Simulation summary

formula & space group & case & theory & remark & result & experiment \\
\hline
InGa2As3 & Imm2 & (100) surface, 6.1 Å film & PBEsol & - & VBM depth below vacuum 4.96 eV & - \\
InGa$_{3}$Al$_{2}$P$_{6}$ & Pmm2 & $\mathrm{Pb_{Al}}$ center, on 1 of 4 sublattice sites & MACE-MPA-0 (machine-learned potential) & - & substitutional energy 2.35 eV & - \\
ordered Cd$_{0.8}$Hg$_{0.2}$Te & I$\bar{4}$ & - & r2SCAN & - & calculated maximum gap around the Fermi energy 0.906 eV; calculated E$_{LUMO}$ − E$_{HOMO}$ 0.906 eV & Cd0.8Hg0.2Te (alloy, F-43m): band gap 1.05 eV (300 K, optical transmission) \\
TaNiAl2 & I-4m2 & - & LDA & doubtful: it includes the strain energy of another functional's geometry & enthalpy of formation -0.19 eV/atom & - \\
ordered NbAs$_{0.5}$P$_{0.5}$ & Imm2 & - & PET-MAD-S 1.6 (machine-learned potential) & - & Voigt–Reuss–Hill shear modulus 92.85 GPa; E$_{Hill}$ 234.1 GPa & - \\
Heusler MnCo$_{2}$Si & Fm$\bar{3}$m & $\mathrm{Zn_{Si}}$ center, on 1 of 8 sublattice sites & PBEsol & - & near-Fermi-level density of states (DOS, window half-width ≈ 0.4 eV) 0.402 states/eV per atom; total magnetization of the cell 38 Bohr magnetons; largest on-site spin moment 2.895 Bohr magnetons & - \\
MgPb & P4/mmm & (110)-oriented surface, d$_{slab}$ = 13.1 Å & PBEsol & - & near-Fermi-level density of states (DOS, window half-width ≈ 0.2 eV) 0.473 states/eV per atom & - \\
MoSSe & P$\bar{6}$m2 & - & PBE+D3(BJ) & - & a 3.210 Å; unit cell dimension c 12.39 Å & - \\
BaAg2SnS4 & I222 & (010) surface, 10.7 Å film & HSEsol & - & calculated lowest direct bandgap 2.196 eV & - \\
ordered Ni$_{2}$Ge$_{0.5}$Si$_{0.5}$ & Pmn2$_{1}$ & (100)-oriented surface, d$_{slab}$ = 3.7 Å & PBEsol & - & near-Fermi-level density of states (DOS, window half-width ≈ 0.2 eV) 0.994 states/eV per atom & - \\
Fe$_{2}$CoAu & Pmmm & (110)-oriented surface, d$_{slab}$ = 6.5 Å & PBE & doubtful & spin polarisation in the vicinity of the Fermi level -62.12 % & - \\
tungsten trioxide (WO$_{3}$) & P4/mmm & $\mathrm{O_{i}}^{0}$ center, biaxial ε$_{∥}$ = +2% on (001), 32 atoms/cell & r2SCAN & doubtful: the moment doesn't fit the electron count, so bands are partly filled on this k-mesh & calculated maximum gap around the Fermi energy 0.642 eV; calculated E$_{LUMO}$ − E$_{HOMO}$ 0.000 eV & undoped WO3 (phase not stated): band gap 2.6 eV (direct) \\